DFT results

According to r²SCAN, V4GaC2As (P-6m2) has a volume of 11.8 Å³/atom.
According to r²SCAN, Fe2Ag2Sr3O5Se2 (No. 139) has a volume of 16.1 Å³/atom.
At the r²SCAN level, Pt5K (No. 191) shows a volume of 18.6 Å³/atom.
At the r2SCAN+rVV10 level, YCa2NaBr8 (No. 10) shows a volume of 31.7 Å³/atom.
According to r²SCAN, La4CuN2 (Cmcm) has a volume of 23.1 Å³/atom.
At the r2SCAN+rVV10 level, TaTe3 (P21/m) shows a volume of 27.6 Å³/atom.
According to r²SCAN, Zr3Fe8Ga (R3m) has a volume of 14.3 Å³/atom.
According to r²SCAN, Sr3Pt3Ga2 (Pnma) has a volume of 23.9 Å³/atom.
According to r2SCAN+rVV10, KBi(C2O4)2·5H2O (No. 43) has a volume of 10.3 Å³/atom.
At the r2SCAN+U level, WScF6 (No. 148) shows a volume of 15.0 Å³/atom.
According to r²SCAN, Nd5Co19B6 (P6/mmm) has a volume of 12.5 Å³/atom. Measurements on it find a volume of 12.66 Å³/atom (diffraction).
At the r2SCAN+U level, HfFe2Ba3O9 (No. 164) shows a volume of 13.1 Å³/atom.
At the r2SCAN+rVV10 level, C2H10N2O8P2Zn2 (No. 15) shows a volume of 9.0 Å³/atom. When it is measured, the volume is 9.42 Å³/atom (293 K, diffraction).
According to r2SCAN+rVV10, Tl2K3CsBr6 (No. 12) has a volume of 37.2 Å³/atom.
According to r2SCAN+rVV10, Ca2SrBr6 (No. 12) has a volume of 33.6 Å³/atom.
At the r²SCAN level, AgAu6Ga (Amm2) shows a volume of 17.3 Å³/atom.